* Ca3GeO (Imma): r²SCAN0 calculated band gap 1.32 eV; vs experiment: band gap 0.8 eV (powder, diffuse reflectance)
* half-Heusler TiNiGe (F-43m): PBEsol+DMFT calculated band gap 0.51 eV
* In₂Al₂As₃Sb (R3m), +3% strain applied along the [1-100] axis: LAK (remark: doubtful: so small a gap may close between the k-points) calculated band gap 0.06 eV
* SnSi₆C₂Ge₅ (R3m): N12 calculated band gap 0.00 eV
* GaBP₂ (P3m1), under biaxial strain of +2.4% in the (10-10) plane, other dimensions fixed: sX-LDA calculated band gap 0.47 eV
* LaPtAsO₆ (P312), cell parameters taken from LaPtSbO₆: HISS calculated band gap 4.90 eV
* MgLuAu₂Zn₂ (P-3m1): HSE06 hybrid DFT calculated band gap 0.00 eV
* mercurous bromide (I4/mmm), cell parameters taken from HgCl: M06-SX calculated band gap 3.02 eV